First-principles data

1. Ta5Zr3C8 (R-3m, no. 166), -0.8% [0001] uniaxial strain: GGA-PBEsol volume 11.5 Å³/atom
2. 1T-TiLiS2: LDA volume 14.8 Å³/atom; vs measured: volume = 16.03 Å³/atom (diffraction)
3. NbSiC2 (P63mc), at 4 GPa: GGA-PBE volume 12.2 Å³/atom
4. ordered Sc0.75Ga0.25N (Cmmm, no. 65): LDA volume 10.5 Å³/atom
5. Mo2Ti5C3N4 (Imm2, no. 44), (100) biaxial strain, ε = -3%: GGA-PBEsol volume 9.3 Å³/atom
6. Ir3TiO8 (Cmmm, no. 65), +2% [001] uniaxial strain: GGA-PBEsol volume 10.7 Å³/atom
7. TiO2 (P6422): GGA-PBEsol volume 19.7 Å³/atom; vs measured: TiO2 (P42/mnm): volume = 10.40 Å³/atom (diffraction)
8. CdAgSb (F-43m, no. 216): LDA volume 22.7 Å³/atom
9. Sn2GeSi (P-4m2): GFN1-xTB (tight binding) volume 27.9 Å³/atom
10. W5HfN6 (P-31m, no. 162): r²SCAN volume 10.3 Å³/atom
11. Ag2SrSi2 (I4/mmm, no. 139), (001) biaxial strain, ε = -2%: PET-OMAD-S (machine-learned potential) volume 19.1 Å³/atom; vs measured: unstrained Ag2SrSi2 (I4/mmm): volume = 20.11 Å³/atom (diffraction)
12. Si (R-3m, no. 166), at p = 10 GPa: SCC-DFTB (tight binding) volume 15.9 Å³/atom; vs measured: Si (Fd-3m) at ambient pressure: volume = 20.02 Å³/atom (diffraction)